Computed values

As measured, BAs (F-43m) has a refractive index of 3.29 (at 657 nm, Fabry-Perot interference). At the HSE06+BSE level, cubic BAs (F-43m) shows a power reflection coefficient at 589 nm of 29.05 % and a refractive index at 589 nm of 3.338. At the GGA-PBEsol level, Ni4BC (P-6m2) (SL with (m, n) = (1, 1)) shows a formation energy of 0.0 eV/atom. In experiments on CuAlS2 (I-42d), the band gap is 3.5 eV (chalcopyrite, 298 K). According to BEEF-vdW, chalcopyrite CuAlS2 has a calculated band gap Eg of 1.8 eV. At the r²SCAN level, La4Zn2Al (R-3m) shows a formation energy of -0.2 eV/atom. According to LAK, NiAs-type AlP has a mean density of states in a window of roughly ±0.4 eV centred on EF of 0.118 states/eV per atom. According to GLLB-SC, ordered Ba0.5Ca0.5Se0.5Te0.5 (P21/m) has a mh* (harmonic average over directions) of 0.511 mₑ. At the r²SCAN level, NbRuCoPt (Pmmm) shows a cell volume per atom of 14 Å³ per atom. According to optPBE-vdW, Zn2VSe4 (I-4) (remark: doubtful: it includes the strain energy of another functional's geometry) has a formation energy of -0.6 eV/atom. At the MACE-MPA-0 (machine-learned potential) level, Fe3Co2Ir2Cu (P4/mmm) (2 + 2 superlattice) shows an elastic constant C44 of 135.7 GPa, a VRH Poisson's ratio of 0.383, a longitudinal wave speed cL in a polycrystal of 4.723 km s⁻¹, a transverse wave speed cT in a polycrystalline solid of 2.060 km s⁻¹ and a Debye temperature ΘD from the average sound velocity of 297.3 K. According to TASK, TaTeSe3 (Ama2) has a mean density of states in a window of roughly ±0.4 eV centred on EF of 0.274 states/eV per atom. At the r2SCAN+rVV10 level, RbTlF2 (Pmma) (SL with (m, n) = (4, 4)) shows a density of 6.322 g/cm^3, an average nearest-neighbor distance of 2.574 Å, a cell parameter a of 4.020 Å, a b-axis length of 3.657 Å, a c-axis length of 23.43 Å and an avg. distance from Tl to its 5 NNs of 2.703 Å. At the rev-vdW-DF2 level, AuPO2 (Pm) shows a formation energy of -1.2 eV/atom.